Computed values

trigonal Tl₂PdAs₂Se₆ (space group P-3)
functional: r²SCAN+rVV10
lowest optic-mode frequency ω_opt,min: 33 cm⁻¹
highest optical phonon frequency for q → 0 including the nonanalytic term: 273 cm⁻¹

tetragonal Na₂SnBi (space group P4/mmm), wavelength: 633, thickness: 10
functional: GGA-PBEsol
smallest principal plasma frequency ħω_p: 2.24 eV
principal plasma energy ratio ħω_p,mid/ħω_p,max: 1
energy width ΔE of the transparent range above the lowest plasmon resonance: 0.00 eV
optical reflectivity at a wavelength of 633 nm: 73 %
localized surface plasmon resonance quality factor −ε1/ε2 at 633 nm: 4.71
lightness L*: 90

orthorhombic Zr₃Co₃Sb₄ (space group Fdd2)
functional: r²SCAN
mass per unit volume: 8.20 g/cm^3
atomisation energy per atom: 4.65 eV atom⁻¹
total density of states (TDOS) at EF: 0.312 per eV per atom

NbNBr2 (space group P21/m)
functional: r²SCAN+D4
magnetization M: 0.00 μ_B/atom

monoclinic Rh₂Se₃ (space group P2₁/m), temperature: 300
functional: Boltzmann equation in PET-MAD, on a structure that the potential relaxed and DFT didn't
off-diagonal share of the lattice thermal conductivity at 300 K in an MLIP-based BTE calculation: 4 %
τ_4ph⁻¹/τ_tot⁻¹ for heat-carrying phonons at T = 300 K (machine-learned potential, Boltzmann equation): 5 %
Λ at κ_cum/κL = 0.5 (MLP-based phonon BTE, 300 K): 16.9 nm

orthorhombic RhTe₃ (space group Pnnm)
functional: r²SCAN+D4
transport spin polarisation Pt (negative for minority spin): 0.0 %
√⟨v_F²⟩: 3.64 10⁵ m/s
ħω_p (minimum over directions): 1.75 eV
Drude plasma energy (maximum over directions): 3.44 eV
ρ0λ: 30.0 10⁻¹⁶ Ω m²
product of bulk resistivity and mean free path along the most favourable axis: 18.3 10⁻¹⁶ Ω m²

trigonal Gd₂SnO₂Br₄ (space group P-3m1)
functional: r²SCAN+rVV10, calibrated
¹¹⁹Sn isomer shift: 4.24 mm/s

α-BeI2 (space group Ibam)
functional: r²SCAN+rVV10
average volume per atom: 34.0 A^3/atom
measured: volume 34.29 Å³/atom (diffraction)

TlBaScBr6 (space group P321)
functional: r²SCAN+rVV10
magnetization M: 0.00 μ_B/atom

trigonal Sb₅Te₄ (space group P-3m1)
functional: r²SCAN
average volume per atom: 32.3 A^3/atom

tetragonal Cs₃BeI₅ (space group I4/mcm)
functional: HSE06
calculated band gap: 4.84 eV

KNO3 (space group P63mc)
functional: r²SCAN, of the electrons alone, at long wavelengths
RI: 1.440
birefringence magnitude: 0.162
measured: KNO3 (Pnma): refractive index 1.335 (at 589 nm, lower of two listed indices); KNO3 (niter, Pnma): size of the birefringence 0.172 (single crystal, at 589 nm)

cubic ScRh₂Sn (space group Fm-3m)
functional: r²SCAN
mass per unit volume: 9.33 g/cm^3
decomposition energy (negative if stable): 20 meV per atom
atomisation energy per atom: 5.46 eV atom⁻¹
total density of states (TDOS) at EF: 0.49 per eV per atom

Tl3BiTe3 (space group R3c)
functional: a learned potential, at 300 K with vibrations, on a structure that the potential relaxed and DFT didn't
finite-temperature volume V at 300 K (MLIP, vibrations included): 33.36 A^3/atom

orthorhombic MgCo₂B₂ (space group Cmmm)
functional: r²SCAN
average volume per atom: 9.7 A^3/atom

rhombohedral beryllium titanate (BeTiO₃) (space group R3c)
functional: r²SCAN
calculated band gap: 2.97 eV

monoclinic NaZn₂Cl₅ (space group P2₁)
functional: r²SCAN+rVV10
average volume per atom: 25.2 A^3/atom

tetragonal Ta₄VC₅ (space group I4/m)
functional: r²SCAN
average volume per atom: 10.8 A^3/atom

trigonal Sr₂SBr₂ (space group P-3m1)
functional: optB86b-vdW
magnetization M: 0.00 μ_B/atom

Mo2Ir6B (space group P-3m1)
functional: r²SCAN
average volume per atom: 13.8 A^3/atom

triclinic CaGa₂Ge₂O₈ (space group P-1)
functional: r²SCAN
E_f: -2.14 eV atom⁻¹

Hg2Pt3O8 (space group P63/mmc)
functional: r²SCAN
calculated band gap: 0.48 eV

ScTaN2 (space group P63/mmc)
functional: r²SCAN
mass per unit volume: 9.83 g/cm^3
atomisation energy per atom: 7.26 eV atom⁻¹
total density of states (TDOS) at EF: 0.007 per eV per atom

monoclinic Sr(SeCN)₂ (space group C2/c)
functional: r²SCAN+rVV10
remark: without LO-TO splitting
ω_max(Γ): 2088 cm⁻¹

monoclinic CaMn₂AsP (space group P2₁/m)
functional: HSE06
calculated lowest direct bandgap: 0.86 eV

Cs7S4I8 (space group C222), gap: own, wavelength: 589, thickness: 500
functional: r²SCAN+rVV10 with independent particles and r²SCAN+rVV10's gap, at long wavelengths
independent-particle refractive index in the long-wavelength limit: 1.98
long-wavelength birefringence in the independent-particle approximation: 0.285

hexagonal Zr₃Ru₃As₂Se (space group P-62m)
functional: r²SCAN
E_f: -0.87 eV atom⁻¹

trigonal LaAlSiH (space group P3m1)
functional: r²SCAN
magnetization M: 0.00 μ_B/atom

cubic Pt₆In₂B (space group Fm-3m)
functional: GGA-PBEsol
E_f: -0.41 eV atom⁻¹

monoclinic KTl₃PbS₃ (space group Cc)
functional: r²SCAN
magnetization M: 0.00 μ_B/atom

orthorhombic KSbP₂S₆ (space group P2₁2₁2₁)
functional: r²SCAN+rVV10
static relative permittivity: 21.2

NaMgN (space group P-6m2)
functional: r²SCAN+rVV10
mass per unit volume: 2.26 g/cm^3
decomposition energy (negative if stable): 272 meV per atom
atomisation energy per atom: 2.88 eV atom⁻¹